| formula | symmetry | case | theory | remark | result | experiment |
|---|---|---|---|---|---|---|
| tetragonal TiLi2F6 | P4_2/mnm | at 3 GPa | GGA-PBEsol | without LO-TO splitting | ω_max(Γ) 715 cm-1 | - |
| tetragonal In4SrGe3 | P4/mmm | - | SevenNet-0 (machine-learned potential) | - | ΔE_f -0.2 eV atom⁻¹ | - |
| orthorhombic FeCo7 | Imm2 | - | MACE-MPA-0 (machine-learned potential) | without LO-TO splitting | ω_max(Γ) 230 cm-1 | - |
| rhombohedral AlInZn3Se6 | R3 | +3% biaxial strain in the (0001) plane, other dimensions held | r²SCAN+D3(BJ) | - | calculated band gap E_g 1.6 eV | - |
| MoIrCu4 | F-43m | - | GGA-PBEsol | - | density of electronic states g(E) within roughly 0.2 eV on either side of the Fermi level 0.756 states/eV per atom; polycrystalline shear modulus in the Voigt-Reuss-Hill approximation 96.70 GPa; Hill-averaged Young's modulus 255.6 GPa; elastic stiffness c11 384.2 GPa; elastic stiffness c12 166.4 GPa; elastic stiffness c44 89.34 GPa | - |
| In3Ga4P6As | Cm | -2.25% biaxial strain in the (100) plane | PET-MAD-S 1.6 (machine-learned potential) | - | energy difference ΔE with respect to the unstrained lattice 10.29 meV atom⁻¹; average in-plane stress (tensile positive) -3.301 GPa | - |
| rhombohedral Mg2NCl | R-3m | - | GGA-PBEsol | - | lowest q = 0 optical phonon frequency ν_opt (minus sign if imaginary) 91.58 cm-1 | - |
| orthorhombic Ga3YN4 | Pmm2 | - | PET-OMat-S (machine-learned potential) | - | compression modulus 140 GPa | - |
| trigonal Sn3ZrS7Te | P3m1 | -1.6% uniaxial strain along [1-100] | vdW-DF2 | - | calculated band gap E_g 0.0 eV | - |
| rhombohedral ScSb3Se6 | R-3m | +0.5% biaxial strain in the (0001) plane | r²SCAN+rVV10 | - | a-axis length 4.008 Å; cell length c 115.3 Å; mass per unit volume 5.489 g/cm3; average nearest-neighbor distance 2.783 Å; shortest Sc nearest-neighbour distance 2.634 Å; longest Sc–X distance (X = first-shell neighbor) 2.877 Å | - |
| Zn4GeSb3 | Pm-3m | - | PET-OMAD-S (machine-learned potential) | - | ΔE_f 0.2 eV atom⁻¹ | - |
| GaAl4P4As | R3m | on the lattice of GaAl4P4Sb | r²SCAN | - | average nearest-neighbor distance 2.419 Å; mean distance d_avg of the 4 nearest atoms from the As site 2.468 Å | - |
| monoclinic Nb2NiS4Se2 | C2/m | +2.4% shear strain between [001] and [010] | LDA | - | density of electronic states g(E) within roughly 0.2 eV on either side of the Fermi level 0.195 states/eV per atom | - |
| tetragonal BiTi2Sc2Sb | I4mm | - | LDA | doubtful: it includes the strain energy of another functional's geometry | ΔE_f -0.6 eV atom⁻¹ | - |
| tetragonal AgCrTi2 | P4/mmm | - | PBEsol+DMFT | - | max. long-lived d moment (PM state) 0.242 μ_B; highest instantaneous on-site magnetic moment of the d electrons 1.929 μ_B; mass enhancement m*/m 1.211 | - |
| monoclinic PdAgCo2 | P2_1/m | - | GGA-PBEsol | - | mean distance d_avg of the 12 nearest atoms from the Ag site 2.737 Å | - |
| wurtzite InN | - | +1.5% shear strain between [11-20] and [1-100] | HSE | - | calculated E_g (direct) 0.699 eV; energy difference ΔE with respect to the unstrained lattice 0.671 meV atom⁻¹; shearing stress 0.927 GPa | unstrained InN (P63mc): band gap 0.7 eV (approximate) |
| tetragonal Au4RuSc5 | P4/mmm | - | r²SCAN | - | volume per atom 19 Å³/atom | - |
| orthorhombic Ag2AsOF5 | Imm2 | +2% biaxial strain in the (001) plane | MS-PBEl | - | strong-absorption onset (α = 10 μm⁻¹) 5.232 eV; R(589 nm) 5.350 %; refractive index n (λ = 589 nm) 1.600; extinction coefficient at 589 nm 0.042; refractive index n (λ = 193 nm) 1.681; extinction coefficient at 193 nm 0.359 | - |
| tetragonal Zn5Cu4 | I4/mmm | +2% biaxial strain in the (001) plane | r²SCAN | - | a-axis length 8.310 Å; cell length c 3.332 Å; mass per unit volume 8.388 g/cm3; average nearest-neighbor distance 2.546 Å; shortest Zn nearest-neighbour distance 2.542 Å; longest Zn–X distance (X = first-shell neighbor) 2.880 Å | - |
| rhombohedral AlInPSb | R3m | - | GGA-PBEsol | - | volume per atom 27 Å³/atom | - |
| monoclinic PtNi3Nb8 | C2/m | - | GGA-PBEsol | - | Debye characteristic temperature from elastic data 356.3 K | - |
| ZrTiO4 | Pmmm | -1.2% uniaxial strain along [010] | PBE0 | - | calculated band gap E_g 4.2 eV | unstrained ZrTiO4 (alloy, Pbcn): band gap 3.65 eV (diffuse reflectance at room temperature) |
| trigonal Cd3MgSeTe3 | P3m1 | -1.2% biaxial strain in the (0001) plane | HSE | - | volume per atom 33 Å³/atom | - |
| hexagonal diamond (C) | - | - | GGA-PBEsol | - | lowest q = 0 optical phonon frequency ν_opt (minus sign if imaginary) 523.1 cm-1 | - |
| orthorhombic CdHf2C | Cmcm | - | PET-OMAD-S (machine-learned potential) | - | polycrystalline shear modulus in the Voigt-Reuss-Hill approximation 72.66 GPa; Hill-averaged Young's modulus 181.1 GPa; VRH Poisson's ratio 0.246; polycrystalline longitudinal sound velocity 4.238 km/s; aggregate shear-wave velocity V_S 2.460 km/s; Debye characteristic temperature from elastic data 318.3 K | - |
| orthorhombic In2TeSe | Fmmm | -1.5% biaxial strain in the (010) plane | vdW-DF-cx | - | volume per atom 30 Å³/atom | - |
| orthorhombic Pb2GeO4 | Pnma | on the lattice of Pb2SiO4 | GGA-PBEsol | - | electron effective mass m* 0.46 m₀ | - |
| orthorhombic Co2SrGeP | Fmm2 | I4mm order | GGA-PBEsol | - | volume per atom 17 Å³/atom | - |
| tetragonal Sc2Sr4C | I4_1/amd | at 4.5 GPa | r²SCAN | - | density of electronic states g(E) within roughly 0.4 eV on either side of the Fermi level 1.710 states/eV per atom | - |
| TaTiMn | Imma | - | r²SCAN | doubtful: it includes the strain energy of another functional's geometry | ΔE_f 0.0 eV atom⁻¹ | - |
| trigonal GeC | P3m1 | at 20 GPa | GW (G0W0 from PBE) | - | calculated band gap E_g 2.6 eV | - |